Simulation summary

With PET-OMAD-S (machine-learned potential), we obtain for HfTiSn (No. 194) a volume per atom of 20 Å³/atom.

Calculations on Y2PdCuAl4 (No. 38) with r2SCAN meta-GGA yield a volume per atom of 19 Å³/atom.

With r2SCAN+D3(BJ), we obtain for ordered ReS1.5Se0.5 (No. 2) a volume per atom of 19 Å³/atom.

Calculations on Cs2NaMnH6 (P-3m1) with HSE06 hybrid DFT yield a volume per atom of 19 Å³/atom.

With r2SCAN+SOC, we obtain for ordered Pt3Si0.5Ge0.5 (No. 121) a volume per atom of 15 Å³/atom.

Calculations on Ta3Ni2 (No. 139) with DFT (PBEsol) yield a volume per atom of 15 Å³/atom.

With BEEF-vdW, we obtain for LaNi2SbN (Cmcm) a volume per atom of 17 Å³/atom.

Calculations on Sn2Ge2S6SeTe (Cm) with r2SCAN meta-GGA yield a volume per atom of 23 Å³/atom.

With HSE06 hybrid DFT, we obtain for Nb3Ir5 (No. 38) a volume per atom of 15 Å³/atom.

With r2SCAN meta-GGA, we obtain for ScZr3Ru4 (No. 166) a volume per atom of 17 Å³/atom.

Calculations on Pb3CdSSe3 (No. 8) with r2SCAN meta-GGA yield a volume per atom of 27 Å³/atom.

Calculations on Rh4InSe8 (No. 216) with MACE-MPA-0 (machine-learned potential) yield a volume per atom of 24 Å³/atom.

With WC, we obtain for Rb3K2CuAsP (No. 160) a volume per atom of 31 Å³/atom.

Calculations on CsCl-type RhGa with DFT (PBEsol) yield a volume per atom of 13 Å³/atom. Experimentally, it has a volume of 13.55 Å³/atom (diffraction).

Calculations on RuIrPd (No. 156) with PET-OMAD-S (machine-learned potential) yield a volume per atom of 14 Å³/atom.

With DFT (PBEsol), we obtain for CoPtSi (P4/nmm) a volume per atom of 12 Å³/atom.